Simulation summary

DFT-r2SCAN gives a (001) slab of r-TiAl₂ (d_slab = 6.0 Å) a vacuum work function of 4.3 eV. DFT-PBE gives bcc Fe (space group Im-3m) a magnetic moment per atom of 2.1 μ_B/atom. Experiment gives it a saturation moment per atom of 2.219 μB (bcc). DFT-r2SCAN predicts that indium replacing tin (In_Sn) (next to 3 Ge and 1 Si) in Sn₂SiGe₃ (space group P3m1) (site fraction 1/8) has a lattice parameter along the a axis of 4.184 Å, a lattice constant c of 10.36 Å, a mean dopant-site bond length (CN = 4) of 2.587 Å and a relative variation of the volume per atom of -0.208 %. PW91 gives a (100) slab of rubidium gold sulfide RbAuS (space group Cmcm) (d_slab = 6.6 Å) (remark: doubtful: it includes the strain energy of another functional's geometry) a surface formation energy of 0.1 J m-2. DFT-PBEsol predicts that tantalum replacing hafnium (Ta_Hf) in t-HfO₂ (+0.5% biaxial strain in the (001) plane, 1/8 doping) has a cell spin magnetic moment of 1 μ_B and a maximum atom-resolved spin moment of 0.658 μ_B. revTPSS gives P substituting for Se (next to 2 Mo and 1 W) in a sheet of W2MoS4Se2 (1 in 6) (remark: doubtful) a vacuum work function of 5.9 eV. DFT-PBE predicts that the (110) surface of NiCoAl (space group F-43m) (9.7 Å film) has a surface formation energy of 1.4 J m-2. DFT-PBE gives a neutral lanthanum-site vacancy (V_La) in potassium lanthanum carbide KLaC₄ (space group C2) (supercell size: 24 atoms) a theoretical width of the largest electronic gap close to E_F of 2.172 eV and a theoretical HOMO-LUMO gap of 0.000 eV. DFT-PBE predicts that the (11-20) surface of Al2NP (space group P3m1) (15.7 Å film) has a theoretical smallest direct gap of 0.528 eV. DFT-PBE predicts that a film with its surfaces parallel to the (100) planes of iridium oxide IrO₂ (thickness: approx. 9 Å) has a lattice parameter along the a axis of 3.182 Å, a lattice parameter b of 4.527 Å, a mean nearest-neighbour distance of 1.963 Å and an out-of-plane distance between the outermost atoms of 8.772 Å. DFT-PBEsol gives a (100) slab of TiBrCl (space group P4/nmm) (d_slab = 9.2 Å) a magnetic moment per atom of 0.7 μ_B/atom. DFT-r2SCAN predicts that a film with its surfaces parallel to the (111) planes of Sn (approx. thickness 8 Å, Sb instead of the outermost Sn) has a vacuum work function of 4.6 eV. CHGNet 0.3.0 (machine-learned potential) predicts that Mg3Al (space group P63/mmc) has a highest Gamma-point phonon wavenumber of the calculated cell of 213.7 cm-1 and a ΔH_mix from the P63/mmc end members Mg and Al of -13.98 meV atom⁻¹. DFT-PBEsol gives neutral interstitial fluorine (Fᵢ) in indium gallium aluminum nitride InGaAl₂N₄ (space group P4̄2m) (supercell size: 32 atoms) a theoretical width of the largest electronic gap close to E_F of 1.863 eV and a theoretical HOMO-LUMO gap of 0.000 eV. DFT-r2SCAN predicts that a (001) slab of tetragonal NaBH₄ (space group P4₂/nmc) (d_slab = 8.7 Å) has a VBM depth below vacuum of 7.1 eV. PBE+D3(BJ) predicts that an isolated sheet of As₄S₃Se₃ (remark: doubtful) has an electron affinity χ of 4.3 eV. PET-MAD-S 1.6+D3(BJ) (machine-learned potential) gives the cadmium titanium chloride CdTiCl₆ (space group C2) a lowest optical phonon frequency at Γ (imaginary shown as negative) of 40.05 cm-1. PBE+D3(BJ) gives an isolated sheet of indium gallium sulfide InGaS₂ (space group P6₃mc) (layer count 3) (remark: doubtful) an electron affinity χ of 5.1 eV. DFT-PBE predicts that a (101̄0) slab of wurtzite InSb (space group P6₃mc) (d_slab = 4.1 Å) has a VBM depth below vacuum of 4.8 eV. In the lab, InSb (F-43m) shows an ionisation energy of 4.77 eV. revPBE gives a (001) slab of CoSbS (space group P2₁3) (d_slab = 11.7 Å) an electron affinity χ of 4.2 eV. DFT (LDA) predicts that aluminum replacing tin (Al_Sn) (site 2 of 3) in Y-Nb-Sn compound YNb₆Sn₆ (space group P6/mmm) (x_Al = 4.17%) has a near-Fermi-level density of states (DOS, window half-width ≈ 0.4 eV) of 0.452 states/eV per atom. DFT-PBE predicts that a (112̄0) slab of SnSiC₂ (space group R3m) (d_slab = 10.0 Å) has a VBM depth below vacuum of 5.0 eV. DFT-PBE gives the Sc-Hf-Al compound ScHf₃Al₁₂ (space group P4mm) a lattice parameter along the a axis of 4.007 Å and a lattice constant c of 17.22 Å. HSE06@PBE predicts that GaAl3N4 (space group P-42m) (under -3% of biaxial strain in the (001) plane) has a theoretical width of the largest electronic gap close to E_F of 4.503 eV and a theoretical HOMO-LUMO gap of 4.503 eV. In the lab, GaAl3N4 (alloy, P63mc) shows a band gap of 5.2 eV (film, doped, 295 K, photoluminescence).